Simulation summary

At the PET-OMAD-S (machine-learned potential) level, InI (Cmcm, orthorhombic) (at 1 GPa) shows a K0 of 25 GPa.
At the DFT (PBEsol) level, K4Mg4SbP3 (I4mm, tetragonal) shows a K0 of 28 GPa.
At the DFT (PBEsol) level, Zr3WN4 (Pm-3m, cubic) shows a K0 of 295 GPa.
At the SevenNet-l3i5 (machine-learned potential) level, CaGaO (P4/nmm, tetragonal) shows a K0 of 79 GPa.
At the DFT (PBEsol) level, Li2PdO2 (Immm, orthorhombic) (-1.5% uniaxial deformation along [010]) shows a K0 of 104 GPa.
According to PET-OMAD-S (machine-learned potential), half-Heusler TiPtGe (F-43m, cubic) (at 3 GPa) has a K0 of 172 GPa.
At the DFT (r2SCAN) level, CoCuAl3 (P3m1, trigonal) shows a K0 of 136 GPa.
When unstrained BN (wurtzite, P63mc) is measured, the bulk modulus is 375 GPa. According to DFT (PBEsol), w-BN (P63mc) (+1.6% biaxial strain in the (11-20) plane) has a K0 of 345 GPa.
Experiment gives Li2O (Fm-3m) a bulk modulus of 75 GPa (antifluorite (alpha), powder XRD under pressure). According to DFT (PBEsol), Li2O (Fm-3m) has a K0 of 85 GPa.
At the DFT (PBEsol) level, ZnSiN2 (R-3m, rhombohedral) (-2% isotropic strain within the (11-20) plane) shows a K0 of 289 GPa.
Experiment gives KTaO3 (Pm-3m) a bulk modulus of 230 GPa. At the r2SCAN+rVV10 level, cubic perovskite KTaO3 shows a K0 of 215 GPa.
At the DFT (PBEsol) level, Pb4TeSe3 (Pm-3m, cubic) shows a K0 of 51 GPa.
Experiment gives AgCl (Fm-3m) a bulk modulus of 44 GPa (adiabatic). According to DFT (PBEsol), rock-salt AgCl has a K0 of 57 GPa.
According to PET-OMAD-S (machine-learned potential), full-Heusler VFe2Al has a K0 of 223 GPa.
According to PET-OMAD-S (machine-learned potential), YAgO2 (P6_3/mmc, hexagonal) has a K0 of 114 GPa.
At the PET-MAD-S 1.6 (machine-learned potential) level, TiCuAl2 (P3m1, trigonal) shows a K0 of 95 GPa.
According to DFT (PBEsol), L12 LuPt3 has a K0 of 211 GPa.
According to PET-OMAD-S (machine-learned potential), ScAg2 (I4/mmm, tetragonal) has a K0 of 98 GPa.
According to DFT (PBEsol), GaAlP2 (P-4m2, tetragonal) has a K0 of 86 GPa.
According to PET-OMAD-S (machine-learned potential), BeZn3Te4 (P-43m, cubic) has a K0 of 52 GPa.
According to DFT (PBEsol), AlB3N4 (P-43m, cubic) (+2.25% shear, axes [110] and [001]) has a K0 of 315 GPa.
According to DFT (PBEsol), GaBPSb (P3m1) has a K0 of 92 GPa.
At the PET-OMAD-S (machine-learned potential) level, Nb2FeRuSb2 (P-4m2, tetragonal) shows a K0 of 172 GPa.
In the lab, W (Im-3m) shows a bulk modulus of 310 GPa (bcc). According to DFT (PBEsol), W (Im-3m) has a K0 of 327 GPa.